1. Sc2Ga4O9 (C2/m): HSE06 calculated bandgap energy 4.7 eV
2. rutile SnO2 (P42/mnm): DD-r2SCANH with spin-orbit coupling calculated bandgap energy 4.0 eV [experiment: band gap = 3.5 eV (rutile)]
3. cubic Os2HfSn (Fm-3m): HSE06 calculated bandgap energy 1.1 eV
4. tetragonal CuInTe2 (I-42d): HSE06 calculated bandgap energy 1.0 eV [experiment: band gap = 0.95 eV (chalcopyrite, 298 K)]
5. monoclinic Cs5Y6CuSe12 (P21/m): HSE06 calculated bandgap energy 2.2 eV
6. orthorhombic Sr2Ta2O7 (Cmc21): r2SCAN+rVV10 calculated bandgap energy 3.6 eV [experiment: Sr2Ta2O7 (Cmcm): band gap = 4.6 eV]
7. K3SiH3S2 (I4cm): HSEsol calculated bandgap energy 4.3 eV
8. Sr7Sc16TeSe32 (C2/m): HSEsol calculated bandgap energy 1.2 eV
9. PdHf3V8O24 (P-1): HSE06 calculated bandgap energy 2.5 eV
10. tetragonal Nd2MgNi2 (P4/mbm): r2SCAN (remark: 4f levels left out) calculated bandgap energy 0.0 eV
11. Ba3Zr2S7 (Cmcm): HSE06 calculated bandgap energy 1.5 eV [experiment: Ba3Zr2S7 (P42/mnm): band gap = 1.28 eV (single crystal, 295 K, photoluminescence peak)]
12. Na7Pr16CuGeRu7O48 (P-1): HSE06 (remark: 4f levels left out) calculated bandgap energy 2.0 eV
13. rhombohedral AuScO2 (R-3m): r2SCAN calculated bandgap energy 2.2 eV
14. monoclinic WSeS (Cm): HSE06 calculated bandgap energy 1.8 eV [experiment: WSeS (P3m1): optical gap = 1.89 eV (film, 1 layer, 4 K, reflectance contrast and photoluminescence)]
15. AlZr2Se2 (I4/mmm): r2SCAN+rVV10 calculated bandgap energy 0.0 eV
16. tetragonal ordered In0.25Ga0.25Al0.5Sb (I-42m): HSE06 calculated bandgap energy 1.2 eV
17. Ba2Ge2BN (Imm2): r2SCAN calculated bandgap energy 0.0 eV
18. CuZn14Ga3Al6TaV7N32 (P1): HSE06 calculated bandgap energy 2.0 eV
19. monoclinic RbSbOF4 (P21/m): HSE06 calculated bandgap energy 5.7 eV
20. Ca4RuO6 (R-3c): HSE06 calculated bandgap energy 1.9 eV
21. hexagonal CuNbW2Se6 (P63/mcm): HSE06 calculated bandgap energy 1.1 eV
22. monoclinic ordered Hf0.5Zr0.5NI0.5Br0.5 (P2): HSE06 calculated bandgap energy 2.9 eV
23. PbFCl-type CaHCl: r2SCAN calculated bandgap energy 4.2 eV
24. Cs3In2AlTe6 (I4/mcm): HSE06 calculated bandgap energy 2.1 eV
25. InO(NO3) (P21/c): HSE06 calculated bandgap energy 3.9 eV
26. orthorhombic UFeAs (Pnma): r2SCAN calculated bandgap energy 0.0 eV
27. WP2 (Cmc21): r2SCANh calculated bandgap energy 0.0 eV [experiment: band gap = 0 eV (a metal, no gap)]
28. monoclinic Y4AlO6(AsO4) (Cc): r2SCAN0 calculated bandgap energy 6.7 eV
29. tetragonal LiHg22Cd8CmS32 (P-42m): r2SCAN+rVV10 calculated bandgap energy 0.4 eV
30. KGdCuWO6 (P21/m): HSE06 calculated bandgap energy 3.7 eV
31. rhombohedral Mg2ScAl5Te5S6 (R-3m): HSE06+D3 calculated bandgap energy 2.7 eV
32. triclinic Na15LiSi7O20(O2)2 (P1): HSE06 calculated bandgap energy 5.1 eV